Calculations on the point defect Cl_O in Cu2LuLaO2Se2 (#99) (1 in 8) with DFT-HSE06 (remark: doubtful: it includes the strain energy of another functional's geometry) yield a substitution energy of 5.25 eV. Calculations on the ordered In0.8Al0.2P0.4As0.6(010) surface (#8) (8.4 Å film) with HISS yield a calculated smallest direct gap of 2.116 eV. With r2SCAN+D3(BJ), we obtain for NaLi2Sc6Nb3N12 (Fmm2) (remark: doubtful) a static dielectric constant of 36.8. With DFT (LDA), we obtain for Cu2Bi5O12 (C2/m) a density of states within about 0.4 eV of the Fermi level of 0.622 states/eV per atom and a largest spin moment on one atom of 0.000 μB. With TPSS, we obtain for the SrLi2Se2(11-20) surface (#164) (10.7 Å film) an ionization potential of 4.82 eV. Calculations on Nb substituting for Ta in Hf3TaMn4 (P4/mmm) (1 in 4) with DFT-r2SCAN yield a lattice constant a of 3.126 Å, a lattice constant c of 12.62 Å, a mean distance from the doped site to its 8 nearest neighbours of 2.659 Å and a change in volume per atom of 0.050 %. Calculations on the point defect Zn_i⁰ in Zn5Co2La (#71) (32-atom cell) with DFT-PBEsol yield a density of states within about 0.4 eV of the Fermi level of 0.636 states/eV per atom. Calculations on BiAgSF2 (#63) with DFT-PBEsol yield a volume of 19.4 Å³/atom. Calculations on Y3ScPd8Cu4 (Immm) with DFT-PBEsol yield a density of states within about 0.4 eV of the Fermi level of 0.313 states/eV per atom and an energy of mixing from ScPd2Cu and YPd2Cu in the I4/mmm structure of 3.892 meV/atom. With SevenNet-l3i5 (machine-learned potential), we obtain for Fe3N2 (#62) a shear modulus (Hill average) of 50.78 GPa, a Young's modulus (Hill average) of 139.9 GPa, a Poisson's ratio (Hill average) of 0.378, a longitudinal speed of sound in a polycrystal of 5.938 km/s, a transverse speed of sound in a polycrystal of 2.634 km/s and an elastic Debye temperature of 427.5 K. Calculations on the point defect Se_As in MgCaK2As2 (#115) (1 in 8) with PBEsol+D3 (remark: doubtful: it includes the strain energy of another functional's geometry) yield a substitution energy of -0.46 eV. With PET-OMat-S (machine-learned potential), we obtain for the Al2Zr3(100) surface (#136) (7.6 Å film) a surface energy of 1.77 J/m2. Calculations on the Si3C(001) surface (#63) (5.0 Å film) with DFT-r2SCAN yield a density of states within about 0.2 eV of the Fermi level of 0.335 states/eV per atom. Calculations on the point defect P_Se (site 1 of 2) in ordered HgS0.25Se0.75 (#25) (1 in 12) with DFT-HSE06 yield a calculated gap between filled and empty levels of 0.000 eV. With DFT-r2SCAN, we obtain for the point defect In_Al in Al2Co3Mo (#123) (12.5% In) a lattice constant a of 2.757 Å, a lattice constant c of 9.474 Å, a mean distance from the doped site to its 8 nearest neighbours of 2.527 Å and a change in volume per atom of 2.578 %. Calculations on In substituting for Sn in IrSn2 (Fm-3m) (1 in 16) with DFT-HSE06 yield a substitution energy of 0.14 eV. With DFT-r2SCAN, we obtain for the point defect Zr_Ba in cubic barium silicide (1 in 8) a net spin moment of the cell of 2.002 μB and a largest spin moment on one atom of 0.858 μB. Experiment gives undoped Ga2O3 (beta, monoclinic, C2/m) a band gap of 4.71 eV (single crystal, optical transmission). Calculations on the point defect Hf_Ga (6-fold site) in β-gallium sesquioxide (1 in 12) with DFT-HSE06 yield a calculated widest gap near the Fermi level of 3.834 eV and a calculated gap between filled and empty levels of 0.000 eV. Calculations on Pt8La2P (#8) with MS-PBEl yield a density of states within about 0.4 eV of the Fermi level of 0.441 states/eV per atom. With DFT-HSE06, we obtain for the ordered Ga0.5Al0.5As(11-20) surface (#164) (5.6 Å film) (remark: doubtful: the cell's symmetry or starting geometry may have kept it from a lower structure) a density of states within about 0.2 eV of the Fermi level of 0.389 states/eV per atom. With DFT-HSE06, we obtain for In2Ni2Ca (#139) (remark: doubtful: it includes the strain energy of another functional's geometry) a formation energy of -0.20 eV/atom. Calculations on the point defect Hf_Nb in caesium hexachloroniobate(V) (#166) (1 in 4) with vdW-DF yield a net spin moment of the cell of 0.981 μB and a largest spin moment on one atom of 0.120 μB. Calculations on YMg5Ca2 (#139) with r2SCAN+D3(BJ)-ATM yield a volume of 27.3 Å³/atom. Calculations on the AuCoBaP(100) surface (#129) (3.8 Å film) with DFT-PBEsol yield a surface energy of 1.01 J/m2. Calculations on Cr4LuLa3C2Si4 (#38) with r2SCAN+rVV10 yield a formation energy of -0.41 eV/atom. With PET-OMat-S (machine-learned potential), we obtain for Co2PtTe6 (P-31m) a bulk modulus of 44 GPa. Calculations on the Ga6P2As3Sb(010) surface (#8) (12.0 Å film) with DFT-HSE06 yield an ionization potential of 5.35 eV. Calculations on a neutral P vacancy (site 6 of 7) in Ta3Nb2Mo2P7 (P3m1) (42-atom cell, from the pure elements) with DFT-HSE06 (remark: doubtful: it includes the strain energy of another functional's geometry) yield a formation energy of 4.72 eV. With DFT-PBEsol, we obtain for InAu3Ag2 (#5) a density of states within about 0.4 eV of the Fermi level of 0.308 states/eV per atom and an energy of mixing from Ag5In and Au5In in the R32 structure of -39.30 meV/atom. With DFT-HSE06, we obtain for Pb substituting for Sb in CaPt7Sb2P2 (I4/mmm) (1 in 4) a substitution energy of 0.40 eV. With DFT-HSE06, we obtain for the point defect Cu_Ti in hcp titanium (1 in 36) a substitution energy of 0.39 eV. With DFT-PBEsol, we obtain for the (110) surface of BaSn2Te3 (Pmc21) (12.3 Å film) a surface energy of 0.39 J/m2.